Simulation summary

Calculations on monoclinic AcLaTl2Te4 (space group #10) with DFT-PBEsol (remark: doubtful) yield a mean electron effective mass of 0.62 m_e.

Calculations on tetragonal HgP2 (space group #96) with DFT-PBEsol yield a mean electron effective mass of 0.19 m_e.

Calculations on the (100) surface of CdHg2SeTe2 (space group Imm2) (11.3 Å film) with HISS+SOC (remark: doubtful: it includes the strain energy of another functional's geometry) yield a surface energy of 0.22 J/m2.

Calculations on hexagonal CaHgSn (space group #186) with PET-OMat-S (machine-learned potential) yield a formation energy of -0.52 eV/atom.

Calculations on monoclinic Fe5Co3Ni2 (space group #12) with DFT (r2SCAN) yield a net magnetic moment of 2.18 μB/atom.

With DFT (r2SCAN), we obtain for Cr incorporated on the Ta sublattice in theta-tantalum mononitride (site fraction 1/18) a substitution energy of 2.34 eV.

With HISS, we obtain for orthorhombic RaSrCdSb2 (space group #36) a calculated band gap of 1.14 eV.

With hybrid DFT (HSE06), we obtain for tetragonal YRhAu2 (space group #139) a calculated band gap of 0.00 eV.

With r2SCAN+D3(BJ)-ATM, we obtain for H substituting for O (next to 2 Cd, 1 Ga and 1 In) in CdInGaO4 (space group Cm) (1 in 16) a substitution energy of 3.70 eV.

Calculations on tetragonal Nb2Au (space group #129) with DFT (r2SCAN) yield a lattice constant a of 3.373 Å, a lattice constant c of 9.392 Å, a density of 11.89 g/cm³, a mean distance to the nearest neighbour of 2.834 Å and a mean distance from Nb to its 14 nearest neighbours of 3.048 Å.

Calculations on Cl incorporated on the S sublattice (site 3 of 5) in monoclinic Cd5ZnS5Te (space group #8) (site fraction 1/15) with hybrid DFT (HSE06) yield a calculated widest gap near the Fermi level of 1.221 eV and a calculated gap between filled and empty levels of 0.000 eV.

Calculations on rhombohedral Cr2RhN (space group #160) with r2SCAN+rVV10 yield a volume of 10.3 Å³/atom.

With vdW-DF-cx, we obtain for the tetragonal Ru3CoAl4(100) surface (space group #139) (8.3 Å thick film) (remark: doubtful: it includes the strain energy of another functional's geometry) a surface energy of 2.77 J/m2.

Calculations on neutral Ir on the Cu site in tetragonal Ir3Cu (space group #123) (32-atom supercell, Cu-rich conditions) with DFT (LDA) (remark: doubtful: it includes the strain energy of another functional's geometry) yield a formation energy of 0.00 eV.

With TM, we obtain for the tetragonal CoPd2Al3(101) surface (space group #123) (11.1 Å thick film) a density of states within about 0.2 eV of the Fermi level of 0.470 states/eV per atom, a spin polarisation near the Fermi level of 7.75 % and a largest spin moment on one atom of 0.502 μB.

With rVV10, we obtain for monoclinic TiCr2Te6 (space group #12) a density of states within about 0.4 eV of the Fermi level of 0.473 states/eV per atom, a spin polarisation near the Fermi level of 33.11 % and a largest spin moment on one atom of 2.768 μB.

With hybrid DFT (HSE06), we obtain for the (010) surface of CdSiN2 (space group Pna21) (16.7 Å film) an electron affinity of 3.51 eV.

With r2SCAN+rVV10, we obtain for the (100) surface of SrTcO3 (space group C2/m) (12.2 Å film) an electron affinity of 2.98 eV.

Calculations on the monoclinic ScHfAu4(010) surface (space group #12) (7.0 Å thick film) with optB88-vdW yield a work function of 4.36 eV.

Calculations on monoclinic Si4C3Ge (space group #6) with DFT (r2SCAN) yield a density of states within about 0.4 eV of the Fermi level of 0.089 states/eV per atom.

With DFT (r2SCAN), we obtain for orthorhombic V3Cr3Mn2 (space group #47) a lattice constant a of 4.031 Å, a lattice constant b of 4.056 Å and a lattice constant c of 5.713 Å.

With BEEF-vdW, we obtain for the monoclinic Cd2ZnS2Te(010) surface (space group #8) (8.3 Å thick film) an electron affinity of 4.19 eV.

Calculations on tetragonal Y2VAsO8 (space group #119) with DFT (r2SCAN) yield a calculated smallest direct gap of 3.796 eV.

In experiments on FeCo2Ge (Fm-3m), a = 5.743 Å (powder X-ray diffraction). With DFT-PBEsol, we obtain for Heusler FeCo2Ge (space group #225) a lattice constant a of 5.651 Å.